Ge7Si in P3m1, -1.5% uniaxial strain along [11-20] by Tersoff (force field) => V/N 22.1 Å³/atom
Ga3InP2Sb2 in R3m, no. 160 by PBE => V/N 26.7 Å³/atom
Na2EuIn4 in Cmcm by PBE+U => ΔEf -0.20 eV per atom
InGaSb2 in Cm, P1 order by r2SCAN (remark: doubtful: so small a gap may close between the k-points) => calculated energy band gap 0.03 eV; vs observed: Ga0.5In0.5Sb (alloy, F-43m): band gap 0.43 eV
4H-silicon carbide in P6_3mc, no. 186 by revPBE (remark: without LO-TO splitting) => highest phonon wavenumber at q = 0 (without LO–TO splitting) 902 cm^-1; vs observed: SiC (3C (zinc blende), F-43m): highest zone-centre phonon 797.5 cm⁻¹ (292 K, FTIR reflectance)
Zn2SSe in P3m1, no. 156, ordered, space group P3m1, 38% unlike pairs by PET-OMat-S (machine-learned potential) => V/N 21.9 Å³/atom
TiSi2TaC4 in P3m1, no. 156, (11-20) in-plane biaxial strain of -0.8% by PBE => out-of-plane strain ε⊥ for the (11-20) orientation 0.509 %
hafnium carbide in P6_3mc, no. 186 by PBE0@PBE => calculated energy band gap 1.86 eV